DFT results

Co₃Fe₂, (0001) surface slab, slab thickness ca. 10 Å, Miller indices {111} referred to the underlying cubic lattice / BEEF-vdW (remark: not the ground state) / density of electronic states g(E) within roughly 0.2 eV on either side of the Fermi level 1.387 states/eV per atom / DOS spin polarization near E_F -70.97 % / highest spin moment of any atom 2.552 μB
Cu₅NiCo₂ [Pmm2], neutral cobalt on the copper site (site 4 of 5), 32-atom supercell / r²SCAN / average displacement of first-nearest-neighbor atoms away from the defect site -0.003 Å / displacement d_max of the most displaced host atom 0.030 Å
NiPtGe₂ [P2₁/m], gold substitutional on platinum, doped with 25% gold / r²SCAN / cell parameter a 5.431 Å / lattice parameter b 3.642 Å / lattice parameter c 6.134 Å / mean distance between the dopant and its 10 nearest neighbours 2.754 Å / change in cell volume per atom 1.775 %
(112̄0) Al₂CuNi surface [R3m], thickness t = 4.1 Å / r²SCAN / work function 4.33 eV
Ni₄Co₂FeMn [P4̄m2], copper substitutional on manganese, 1/4 substitution / GGA-PBEsol / substitution energy 0.47 eV
CaF2-type uranium dinitride / PET-OMat-S (machine-learned potential) / volume 12.2 A^3/atom [expt.: volume = 12.48 Å³/atom (diffraction)]
CaNbBi2O8 [Cmmm], (100) surface, 10.4 Å film / GGA-PBEsol / density of electronic states g(E) within roughly 0.2 eV on either side of the Fermi level 0.177 states/eV per atom
Ba₂N (dibarium nitride) [R3̄m], (112̄0) facet, thickness t = 7.9 Å / GGA-PBEsol / density of electronic states g(E) within roughly 0.2 eV on either side of the Fermi level 0.382 states/eV per atom